First-principles data

- orthorhombic Li4CuNBr2 (Immm, orthorhombic): HISS atomic volume 17.1 Å3/atom
- trigonal LiSrCuF6 (P312, trigonal), +0.75% [1-100] uniaxial strain: HSE06 hybrid DFT unit cell dimension a 5.174 Å, c 5.191 Å, density ρ 3.773 g/cm^3, ⟨d_NN⟩ 1.961 Å, shortest F nearest-neighbour distance 1.884 Å, distance from F to its farthest first-shell neighbor 2.036 Å
- orthorhombic RuAsP (Pmn2_1, orthorhombic), biaxially strained by +1% in the (001) plane: BEEF-vdW E_strain 3.412 meV/atom, average in-plane stress (σ_xx + σ_yy)/2 (tensile > 0) 3.502 GPa
- hexagonal β-CuCNS, biaxially strained by -1% in the (10-10) plane: optPBE-vdW E_strain 1.375 meV/atom, average in-plane stress (σ_xx + σ_yy)/2 (tensile > 0) -1.156 GPa
- BeO (P42/mnm), -2% biaxial strain in the (110) plane: DFT (PBEsol) atomic volume 6.9 Å3/atom; vs experimental value: unstrained BeO (P42/mnm): volume = 6.97 Å³/atom (diffraction)
- MnCo3B2 (Fmm2): r2SCAN meta-GGA atomic volume 8.9 Å3/atom
- monoclinic ordered Ga0.75Al0.25N (Cm, monoclinic): MACE-MPA-0 (machine-learned potential) (remark: without LO-TO splitting) ω_max(Γ) 486 1/cm
- hexagonal ordered Zr2Se0.5S0.5 (P-6m2, hexagonal): r2SCAN meta-GGA atomic volume 21.2 Å3/atom
- CrB-type VB (Cmcm): r2SCAN meta-GGA atomic volume 9.0 Å3/atom; vs experimental value: volume = 9.16 Å³/atom (295 K, diffraction)
- orthorhombic Ca2Zn4B4ON (Cmmm, orthorhombic): PET-OMat-S (machine-learned potential) incompressibility 110 GPa
- trigonal RbCsPdC2 (P3m1, trigonal): DFT (PBEsol) second-order elastic constant C33 236.2 GPa, second-order elastic constant C44 4.37 GPa, Poisson's ratio (Voigt–Reuss–Hill average) 0.325
- tetragonal ordered InAs0.5Sb0.5 (I-42d, tetragonal): HSE06 hybrid DFT calculated E_gap 0.28 eV; vs experimental value: InAs0.5Sb0.5 (alloy, zinc blende, F-43m): band gap = 0.11 eV (film, 5 K, magneto-infrared transmission)
- hexagonal TaAuAl (P6_3/mmc, hexagonal): r²SCAN-L near-Fermi-level density of states (DOS, window half-width ≈ 0.2 eV) 0.643 states/eV per atom
- monoclinic Cu2CrGaO4 (C2/m, monoclinic): PBEsol+SOC magnetic moment 0.00 μ_B/atom
- cubic ZrCu2Ga (Fm-3m, cubic), -0.75% [111] uniaxial strain: optB88-vdW near-Fermi-level density of states (DOS, window half-width ≈ 0.2 eV) 0.307 states/eV per atom, mean Fermi speed 7.283 10⁵ m/s, E_strain 0.494 meV/atom, longitudinal stress in uniaxial tension (+) or compression (−) -1.482 GPa
- monoclinic SrGa4Se7 (C2/c, monoclinic): MACE-MPA-0+D3(BJ) (machine-learned potential) G_VRH 12.73 GPa, isotropic Young's modulus in the Voigt–Reuss–Hill (VRH) scheme 33.41 GPa, Poisson's ratio (Voigt–Reuss–Hill average) 0.312, aggregate compressional wave velocity V_P 3.182 km s⁻¹, transverse elastic wave velocity in the polycrystal 1.662 km s⁻¹, Debye temperature from elastic constants 183.2 K